Within LDA, the (101) surface of Na4SnSe4 (P-421c) (10.8 Å film) is found to have an E_surf of 0.37 J m⁻².
Zn3Al2Si3N8 (Pm) was studied in LDA, where its DOS within ~0.4 eV of EF equals 0.118 states/eV per atom.
Within GGA-PBEsol, a neutral N vacancy defect in Ca2NBr (R-3m) (relative to the pure elements, supercell of 28 atoms) is found to have a formation energy of 3.71 eV.
Within HSE, a neutral P vacancy defect (next to 3 Mo and 3 Ta) in Ta2WMoP4 (P-6m2) (cell size N_atoms = 32) is found to have a DOS within ~0.4 eV of EF of 0.388 states/eV per atom.
Within r²SCAN, the (10-10) surface of Ca2YGa6 (P6/mmm) (6.3 Å film) (remark: doubtful: it includes the strain energy of another functional's geometry) is found to have an E_surf of 1.03 J m⁻².
Within r²SCAN, a neutral Ca-on-Bi antisite (next to 6 Bi, 4 Ca and 2 In) in Ca2InBi5 (I4/mmm) (32-atom cell) is found to have a mean outward NN displacement Δr around the defect of -0.003 Å and a maximum host-atom displacement Δr_max of 0.293 Å.
NbWSe4 (Cm) was studied in optB88-vdW, where its DOS within ~0.4 eV of EF equals 0.415 states/eV per atom.
A neutral As antisite on the Ni site in Nb4NiAs (P4/mcc) (cell size N_atoms = 24) was studied in HSE12, where its DOS within ~0.4 eV of EF equals 0.501 states/eV per atom.
TiSn4S2Se8 (P3m1) was studied in r²SCAN+D3(BJ), where its unit-cell edge length a equals 3.744 Å and its c equals 30.68 Å.
MnGa2 (P4/mmm) was studied in TASK, where its DOS within ~0.4 eV of EF equals 0.423 states/eV per atom, its spin polarisation near the Fermi level equals -17.76 % and its largest local magnetic moment (spin contribution) equals 3.280 μ_B.
Within r²SCAN+rVV10, WPt9Cu2 (P4/mmm) is found to have a DOS within ~0.4 eV of EF of 0.860 states/eV per atom.
A neutral Al antisite on the Pt site in RhPtNiAl3 (P4mm) (cell size N_atoms = 24) was studied in HSE, where its DOS within ~0.4 eV of EF equals 0.249 states/eV per atom.
Within r²SCAN+rVV10, a substitutional Ge impurity at the Sb site in double perovskite Ba2ScSbO6 (1 of 4 replaced) is found to have a calculated width of the largest electronic gap close to EF of 3.982 eV and a calculated E_gap (HOMO-LUMO) of 0.000 eV. Measurements on undoped Ba2ScSbO6 (Fm-3m) find a band gap of 4.2 eV (powder, diffuse reflectance).
Within HSE, Cs4HCl2Br (P2/m) is found to have a calculated width of the largest electronic gap close to EF of 4.226 eV and a calculated E_gap (HOMO-LUMO) of 4.226 eV.
the SrYAuSe3(010) surface (P2_1/m) (4.1 Å thick layer) was studied in r²SCAN, where its conduction band minimum below the vacuum level equals 3.61 eV.
Within r²SCAN+SOC, TaW5Mo2 (Pbam) is found to have a DOS within ~0.4 eV of EF of 0.398 states/eV per atom.
Within r²SCAN, InAlGa2P2Sb2 (P1) is found to have a ΔEf of -0.35 eV per atom.
A substitutional Fe impurity at the Ga site in SC16 GaAs (Pa-3) (1 of 16 replaced) was studied in WC (remark: doubtful: the moment doesn't fit the electron count, so bands are partly filled on this k-mesh), where its total spin moment ms of the cell equals 4.295 μ_B and its largest local magnetic moment (spin contribution) equals 3.391 μ_B.
BaIrSO (P2_1/m) was studied in mBEEF (remark: doubtful: it includes the strain energy of another functional's geometry), where its mixing energy relative to BaIrO2 and BaIrS2 in the Cmcm structure equals 65.35 meV atom⁻¹.
Within r²SCAN, MnFeTi3O8 (Cm) (remark: not the ground state) is found to have a largest local magnetic moment (spin contribution) of 4.494 μ_B.
Within GGA-PBEsol, RbCdInI4Br2 (C2) is found to have a mean high-frequency relative permittivity of 3.881 and a mean long-wavelength refractive index of 1.970.
A neutral Sn antisite on the Zr site (next to 3 C) in Zr4Sn2CN (P-3m1) (relative to the pure elements, supercell of 32 atoms) was studied in r²SCAN+SOC, where its formation energy equals 4.50 eV.
Within r²SCAN, the Hf3Si(100) surface (I4/mmm) (4.1 Å thick layer) is found to have a DOS within ~0.2 eV of EF of 1.177 states/eV per atom.
Within SG4, a substitutional La impurity at the Ba site in BaPt2Ga2 (I4/mmm) (1 of 5 replaced) is found to have a DOS within ~0.4 eV of EF of 0.574 states/eV per atom.